Simulation summary

[r2SCAN+D3(BJ)] perovskite KMgF3 (Pm-3m): mean electronic relative permittivity = 2.033, long-wavelength refractive index (mean over directions) = 1.426, birefringence (extraordinary less ordinary index) = 0.000 [experiment: electronic permittivity = 1.85 (single crystal, infrared reflectivity at room temperature), refractive index = 1.404 (at 632.8 nm)]
[DFT-PBE] rhombohedral AgTaO3 (silver tantalum oxide) (No. 167): mean electronic relative permittivity = 6.762, long-wavelength refractive index (mean over directions) = 2.600
[DFT-PBEsol] AlBN2 (P-4m2): mean electronic relative permittivity = 4.859, long-wavelength refractive index (mean over directions) = 2.204, birefringence (extraordinary less ordinary index) = 0.004
[DFT-PBE] trigonal CrAgK3SeO8 (No. 156): mean electronic relative permittivity = 3.270, long-wavelength refractive index (mean over directions) = 1.808, birefringence (extraordinary less ordinary index) = -0.050
[DFT-PBE] Ag4Br3Cl (Pm-3m): mean electronic relative permittivity = 5.679, long-wavelength refractive index (mean over directions) = 2.383, birefringence (extraordinary less ordinary index) = 0.000
[DFT-PBE] tetragonal ordered Ba0.5Sr0.5ZrO3 (No. 121): mean electronic relative permittivity = 4.750, long-wavelength refractive index (mean over directions) = 2.179, birefringence (extraordinary less ordinary index) = 0.024
[DFT-PBE] orthorhombic TiSiO4 (No. 65) (remark: doubtful): mean electronic relative permittivity = 5.617
[DFT-PBEsol] Ba2TeS (P4/mmm): mean electronic relative permittivity = 5.700, long-wavelength refractive index (mean over directions) = 2.388
[DFT-PBEsol] rhombohedral ordered MgSn0.5Si0.5O3 (No. 146): mean electronic relative permittivity = 3.581, long-wavelength refractive index (mean over directions) = 1.892, birefringence (extraordinary less ordinary index) = -0.107
[DFT-PBEsol] monoclinic ordered Ge1.5Sn0.5SiN4 (No. 5): mean electronic relative permittivity = 5.682
[DFT (LDA)] tetragonal SnTiHf4Si2O16 (No. 115): mean electronic relative permittivity = 4.409, long-wavelength refractive index (mean over directions) = 2.100, birefringence (extraordinary less ordinary index) = 0.134
[DFT-PBEsol] β-CsCl: mean electronic relative permittivity = 2.501, long-wavelength refractive index (mean over directions) = 1.581, birefringence (extraordinary less ordinary index) = 0.000 [experiment: refractive index = 1.534 (B1, at 589 nm, high-temperature form); CsCl (Pm-3m): electronic permittivity = 2.67]
[DFT-PBEsol] triclinic ordered MgSn0.25Ge0.25Si0.5N2 (No. 1): mean electronic relative permittivity = 4.940
[DFT-PBE] orthorhombic ordered Sc0.5In0.25Al0.25N (No. 47) (remark: doubtful): mean electronic relative permittivity = 9.981
[DFT-PBEsol] rhombohedral ordered YAl0.5Ga0.5O3 (No. 148): mean electronic relative permittivity = 4.419, long-wavelength refractive index (mean over directions) = 2.102, birefringence (extraordinary less ordinary index) = -0.069
[DFT-PBE] K8SeS3 (Pm-3m): mean electronic relative permittivity = 3.154, long-wavelength refractive index (mean over directions) = 1.776, birefringence (extraordinary less ordinary index) = 0.000
[DFT-PBEsol] Zn2TeS (P-4m2) (remark: doubtful): mean electronic relative permittivity = 7.878
[DFT-PBE] tetragonal ZnAlGaSe4 (zinc aluminum gallium selenide) (No. 82): mean electronic relative permittivity = 6.931, long-wavelength refractive index (mean over directions) = 2.633
[DFT-PBEsol] YScInN3 (I4mm) (remark: doubtful): mean electronic relative permittivity = 10.70, long-wavelength refractive index (mean over directions) = 3.271
[DFT-PBEsol] monoclinic Li3Na3Cl4Br2 (No. 12): mean electronic relative permittivity = 2.921, long-wavelength refractive index (mean over directions) = 1.709
[PBE+D3(BJ)] Ge3Si3N8 (R-3m): mean electronic relative permittivity = 5.929
[DFT-PBEsol] trigonal AlKGeO4 (No. 159): mean electronic relative permittivity = 2.647, long-wavelength refractive index (mean over directions) = 1.627
[DFT-PBEsol] rhombohedral InAlO3 (indium aluminum oxide) (No. 155): mean electronic relative permittivity = 4.131, long-wavelength refractive index (mean over directions) = 2.033, birefringence (extraordinary less ordinary index) = -0.077
[PBE+D3] cubic ordered Na0.75Li1.25Se (No. 215): mean electronic relative permittivity = 4.126, long-wavelength refractive index (mean over directions) = 2.031, birefringence (extraordinary less ordinary index) = 0.000